Simulation summary

- HfO8SiZr2 [No. 6]: MACE-MPA-0 (machine-learned potential) (remark: without LO-TO splitting) top optical phonon 838 cm⁻¹
- 4H-SiC [P63mc], -1% biaxial strain in the (11-20) plane: GFN1-xTB (tight binding) mean electron mass 0.54 electron masses [experiment: unstrained SiC (4H, P63mc): electron mass = 0.36 m_e (300 K)]
- AlAs2B [No. 160]: HSE06 computed smallest direct gap 1.357 eV
- CuIn4 [I4/mmm]: PET-OMAD-S (machine-learned potential) elastic constant C11 64.86 GPa, elastic constant C12 38.02 GPa, elastic constant C13 41.72 GPa, elastic constant C33 55.91 GPa, elastic constant C44 -9.01 GPa
- CNTaW [No. 25]: PBE density of states within about 0.2 eV of the Fermi level 0.078 states/eV per atom
- Hf3O8Sn [No. 10], pressurized to 3 GPa: PBE lattice constant a 4.831 Å, lattice constant b 3.215 Å, lattice constant c 9.657 Å, density 8.659 g/cm³, mean distance to the nearest neighbour 2.082 Å
- spinel CdCr2S4, collinear AFM, moments changing sign from one (001) plane to the next: PBEsol net moment 0.00 μB per atom [experiment: CdCr2S4 (Fd-3m): saturation moment per atom = 0.8571 μB]
- S3Se2Zn5 [No. 160]: PBE volume 21.5 Å³ per atom
- Al6As5Sb [No. 156]: PBE volume 24.6 Å³ per atom
- CdGa4O8Zn [No. 216], pressurized to 2.5 GPa: HSE06@PBE computed smallest direct gap 3.696 eV
- Li2O [No. 225], +1% isotropic strain within the (111) plane: GW (G0W0@PBE) computed band gap 7.26 eV [experiment: unstrained Li2O (Fm-3m): band gap = 8.0 eV (single crystal)]
- C2GeSi [C2/m]: TPSS density of states within about 0.2 eV of the Fermi level 0.160 states/eV per atom
- Au2La3NaO6 [No. 12]: PBEsol mean distance from the Na site to its 2 nearest neighbours 2.145 Å
- In4Al2B2Sb3As5 [Amm2], +2.25% shear strain between [100] and [010]: PBEsol computed band gap 0.00 eV
- AlInS3 [No. 194]: PET-OMat-S (machine-learned potential) shear modulus (Hill average) 32.31 GPa, Young's modulus (Hill average) 85.13 GPa, elastic constant C11 114.8 GPa, elastic constant C12 75.24 GPa, elastic constant C13 44.20 GPa, elastic constant C33 141.8 GPa
- Co4Ge2Lu [No. 136]: PBE largest spin moment on one atom 0.120 μB
- rock-salt HfN: LDA volume 11.1 Å³ per atom [experiment: volume = 11.53 Å³/atom (diffraction)]
- Pb2ZrTiO6 [I4mm], -1.6% biaxial strain in the (001) plane: PBE volume 14.1 Å³ per atom
- NZr [No. 225], at the lattice parameters of TiN: MACE-MPA-0 (machine-learned potential) (remark: without LO-TO splitting) top optical phonon 621 cm⁻¹
- cubic HfO3Pb: LDA+SOC computed band gap 2.16 eV [experiment: HfO3Pb (perovskite, Pbam): band gap = 3.4 eV (optical measurement)]
- Al2BGaN4 [No. 82]: PBE+D3(BJ) computed band gap 3.12 eV
- Ba2O6PSb [No. 225]: r²SCAN energy of formation -2.26 eV per atom
- HfLi8O6 [No. 148], uniaxial [0001] strain of +3%: MACE-MPA-0 (machine-learned potential) volume 9.3 Å³ per atom
- Pb2HfSnO6 [R3m]: PBE density 9.248 g/cm³, mean distance to the nearest neighbour 2.139 Å, lattice constant a 5.867 Å, lattice constant c 14.59 Å, mean distance from the Hf site to its 6 nearest neighbours 2.092 Å